Mg₃ZnCd₂S₄Se₂ in P1, no. 1
functional: DFT (PBEsol)
onset energy of strong light absorption (abs. coeff. 10/μm): 3.430 eV
R at 589 nm: 21.29 %
refractive index at 589 nm: 2.712
extinction coefficient k at 589 nm: 0.038
refractive index at 193 nm: 2.208
extinction coefficient k at 193 nm: 1.731

Ca2MgV2O8 in R-3m
functional: DFT (PBEsol)
onset energy of strong light absorption (abs. coeff. 10/μm): 3.672 eV
R at 589 nm: 15.96 %
refractive index at 589 nm: 2.330
extinction coefficient k at 589 nm: 0.000
refractive index at 193 nm: 2.256
extinction coefficient k at 193 nm: 1.172

Cd₄S₃Se in Cm, no. 8
functional: evGW0@r2SCAN
onset energy of strong light absorption (abs. coeff. 10/μm): 3.332 eV
R at 589 nm: 19.49 %
refractive index at 589 nm: 2.570
extinction coefficient k at 589 nm: 0.151
refractive index at 193 nm: 2.729
extinction coefficient k at 193 nm: 1.521
measured: CdSe0.25S0.75 (alloy, P63mc): refractive index = 2.32 (film, transmission)

SiN in Pnnm, no. 58
functional: MS-B86bl
onset energy of strong light absorption (abs. coeff. 10/μm): 3.488 eV
R at 589 nm: 16.00 %
refractive index at 589 nm: 2.333
extinction coefficient k at 589 nm: 0.000
refractive index at 193 nm: 2.122
extinction coefficient k at 193 nm: 0.823
measured: SiN (phase not stated): refractive index = 2.2 (at 1550 nm, LPCVD film, nominal composition)

Zn₃Cd₅SeTe₇ in Pmm2, no. 25
functional: HSE06 hybrid DFT
onset energy of strong light absorption (abs. coeff. 10/μm): 2.896 eV
R at 589 nm: 25.30 %
refractive index at 589 nm: 3.014

SnSbSe₃ in R-3, no. 148
functional: EV93
remark: doubtful: the k-mesh, or the interpolation on it, may be too coarse
onset energy of strong light absorption (abs. coeff. 10/μm): 1.656 eV

Mg₄Ag₂InGaS₈ in Amm2, no. 38
functional: MN12-SX
onset energy of strong light absorption (abs. coeff. 10/μm): 3.906 eV
R at 589 nm: 15.32 %
refractive index at 589 nm: 2.286
extinction coefficient k at 589 nm: 0.000
refractive index at 193 nm: 2.557
extinction coefficient k at 193 nm: 1.010

Lu₂W₃O₁₂ in C2/c, no. 15
functional: DFT (PBEsol)
onset energy of strong light absorption (abs. coeff. 10/μm): 3.917 eV
R at 589 nm: 16.85 %
refractive index at 589 nm: 2.392
extinction coefficient k at 589 nm: 0.000
refractive index at 193 nm: 2.220
extinction coefficient k at 193 nm: 1.038

wurtzstannite Cu₂ZnGeS₄
functional: DFT (PBEsol)
onset energy of strong light absorption (abs. coeff. 10/μm): 1.926 eV
R at 589 nm: 30.24 %
refractive index at 589 nm: 3.311
extinction coefficient k at 589 nm: 0.634
refractive index at 193 nm: 2.320
extinction coefficient k at 193 nm: 1.949
measured: Cu2ZnGeS4 (I-4): refractive index = 2.65 (at 886 nm, variable-angle spectroscopic ellipsometry)

Rh4P4SeS3 in R3
functional: BEEF-vdW
onset energy of strong light absorption (abs. coeff. 10/μm): 1.669 eV
R at 589 nm: 53.28 %
refractive index at 589 nm: 5.398
extinction coefficient k at 589 nm: 2.298
refractive index at 193 nm: 1.377
extinction coefficient k at 193 nm: 2.002

Cs₂LiAgBr₂Cl₂ in Pmm2, no. 25
functional: HSE06 hybrid DFT
onset energy of strong light absorption (abs. coeff. 10/μm): 5.595 eV
R at 589 nm: 6.825 %
refractive index at 589 nm: 1.707
extinction coefficient k at 589 nm: 0.000
refractive index at 193 nm: 2.019
extinction coefficient k at 193 nm: 0.179

Mg₈N₄HF₃ in R-3m, no. 166
functional: LC-ωPBE
onset energy of strong light absorption (abs. coeff. 10/μm): 8.824 eV
R at 589 nm: 5.420 %
refractive index at 589 nm: 1.607
extinction coefficient k at 589 nm: 0.000
refractive index at 193 nm: 1.723
extinction coefficient k at 193 nm: 0.000

Li4ZnN2 in C2/m
functional: DD-r2SCANH
onset energy of strong light absorption (abs. coeff. 10/μm): 3.833 eV
R at 589 nm: 16.18 %
refractive index at 589 nm: 2.346
extinction coefficient k at 589 nm: 0.000
refractive index at 193 nm: 2.353
extinction coefficient k at 193 nm: 1.146

Cu2CdGeS4 in I-42m
functional: HSEsol
onset energy of strong light absorption (abs. coeff. 10/μm): 2.549 eV
R at 589 nm: 24.31 %
refractive index at 589 nm: 2.921
extinction coefficient k at 589 nm: 0.247
refractive index at 193 nm: 2.714
extinction coefficient k at 193 nm: 1.493

Mg₂TeSe in P4/mmm, no. 123
functional: M06-SX
onset energy of strong light absorption (abs. coeff. 10/μm): 3.855 eV
R at 589 nm: 21.13 %
refractive index at 589 nm: 2.701
extinction coefficient k at 589 nm: 0.008
refractive index at 193 nm: 2.398
extinction coefficient k at 193 nm: 2.055

Sr₂MgH₆ in P-3m1, no. 164
functional: DFT-LDA
onset energy of strong light absorption (abs. coeff. 10/μm): 3.352 eV
R at 589 nm: 17.88 %
refractive index at 589 nm: 2.465
extinction coefficient k at 589 nm: 0.000
refractive index at 193 nm: 1.637
extinction coefficient k at 193 nm: 1.637

Cs₂TeCl₄I₂ in I4/mmm, no. 139
functional: TASK
onset energy of strong light absorption (abs. coeff. 10/μm): 2.701 eV
R at 589 nm: 14.95 %
refractive index at 589 nm: 2.261
extinction coefficient k at 589 nm: 0.000
refractive index at 193 nm: 1.741
extinction coefficient k at 193 nm: 1.469

Ga6AlInAs6Sb2 in Pm
functional: SCAN0
onset energy of strong light absorption (abs. coeff. 10/μm): 2.906 eV
R at 589 nm: 30.57 %
refractive index at 589 nm: 3.467
extinction coefficient k at 589 nm: 0.140
refractive index at 193 nm: 1.735
extinction coefficient k at 193 nm: 2.841

CdAl4As2P2S in Pm
functional: r2SCAN+D4
onset energy of strong light absorption (abs. coeff. 10/μm): 3.450 eV
R at 589 nm: 24.82 %
refractive index at 589 nm: 2.986
extinction coefficient k at 589 nm: 0.001
refractive index at 193 nm: 1.713
extinction coefficient k at 193 nm: 2.588

SeO₂ in Pmc2₁, no. 26
functional: r2SCAN+D3(BJ)
onset energy of strong light absorption (abs. coeff. 10/μm): 4.460 eV
R at 589 nm: 13.64 %
refractive index at 589 nm: 2.171
extinction coefficient k at 589 nm: 0.000
refractive index at 193 nm: 2.263
extinction coefficient k at 193 nm: 1.368
measured: SeO2 (P42/mbc): refractive index = 1.76 (at 589 nm)

Mg₂SnGe₃O₆ in Cm, no. 8
functional: HSE06 hybrid DFT
onset energy of strong light absorption (abs. coeff. 10/μm): 3.231 eV
R at 589 nm: 15.91 %
refractive index at 589 nm: 2.327
extinction coefficient k at 589 nm: 0.000
refractive index at 193 nm: 1.831
extinction coefficient k at 193 nm: 1.222

Ge₃AsO₄F₃ in R3, no. 146
functional: rev-vdW-DF2
onset energy of strong light absorption (abs. coeff. 10/μm): 4.102 eV
R at 589 nm: 11.45 %
refractive index at 589 nm: 2.023
extinction coefficient k at 589 nm: 0.000
refractive index at 193 nm: 1.868
extinction coefficient k at 193 nm: 1.105

LaBiO₂Br₂ in P4mm, no. 99
functional: r2SCAN+rVV10
onset energy of strong light absorption (abs. coeff. 10/μm): 4.014 eV
R at 589 nm: 17.48 %
refractive index at 589 nm: 2.437
extinction coefficient k at 589 nm: 0.000
refractive index at 193 nm: 2.170
extinction coefficient k at 193 nm: 1.898

AlGa₃Se₂S₂Te₂ in P1, no. 1
functional: DFT (PBEsol)
onset energy of strong light absorption (abs. coeff. 10/μm): 2.447 eV
R at 589 nm: 30.01 %
refractive index at 589 nm: 3.405
extinction coefficient k at 589 nm: 0.235
refractive index at 193 nm: 1.882
extinction coefficient k at 193 nm: 2.104

ZrTi₃O₈ in Pm, no. 6
functional: TASK
onset energy of strong light absorption (abs. coeff. 10/μm): 3.912 eV
R at 589 nm: 15.59 %
refractive index at 589 nm: 2.305
extinction coefficient k at 589 nm: 0.000
refractive index at 193 nm: 2.063
extinction coefficient k at 193 nm: 0.877

cubic pyrochlore Sc₂Ge₂O₇
functional: OFR2
onset energy of strong light absorption (abs. coeff. 10/μm): 4.636 eV
R at 589 nm: 14.67 %
refractive index at 589 nm: 2.241
extinction coefficient k at 589 nm: 0.000
refractive index at 193 nm: 2.299
extinction coefficient k at 193 nm: 1.254
measured: Sc2Ge2O7 (C2/m): refractive index = 1.847

Ag₄Cd₂SiGeS₈ in Pm, no. 6
functional: r2SCAN meta-GGA
onset energy of strong light absorption (abs. coeff. 10/μm): 3.118 eV
R at 589 nm: 21.18 %
refractive index at 589 nm: 2.694
extinction coefficient k at 589 nm: 0.160
refractive index at 193 nm: 2.274
extinction coefficient k at 193 nm: 1.581

Na2LiBiO4 in Fmmm
functional: r2SCAN meta-GGA
onset energy of strong light absorption (abs. coeff. 10/μm): 2.613 eV
R at 589 nm: 17.72 %
refractive index at 589 nm: 2.417
extinction coefficient k at 589 nm: 0.274
refractive index at 193 nm: 1.916
extinction coefficient k at 193 nm: 0.892

pyrite-type SiN₂
functional: DFT (PBEsol)
onset energy of strong light absorption (abs. coeff. 10/μm): 6.010 eV
R at 589 nm: 17.26 %
refractive index at 589 nm: 2.421
extinction coefficient k at 589 nm: 0.000
refractive index at 193 nm: 3.202
extinction coefficient k at 193 nm: 0.311

LiGaSeS in I212121
functional: r2SCAN meta-GGA
onset energy of strong light absorption (abs. coeff. 10/μm): 3.767 eV
R at 589 nm: 17.63 %
refractive index at 589 nm: 2.447
extinction coefficient k at 589 nm: 0.000
refractive index at 193 nm: 2.412
extinction coefficient k at 193 nm: 1.634

LaLuW₃O₁₂ in Cc, no. 9
functional: BEEF-vdW
onset energy of strong light absorption (abs. coeff. 10/μm): 4.092 eV
R at 589 nm: 15.06 %
refractive index at 589 nm: 2.268
extinction coefficient k at 589 nm: 0.000
refractive index at 193 nm: 2.061
extinction coefficient k at 193 nm: 0.954

Zr₃TiO₈ in Pm, no. 6
functional: TASK
onset energy of strong light absorption (abs. coeff. 10/μm): 4.258 eV
R at 589 nm: 12.09 %
refractive index at 589 nm: 2.066
extinction coefficient k at 589 nm: 0.000
refractive index at 193 nm: 2.440
extinction coefficient k at 193 nm: 0.844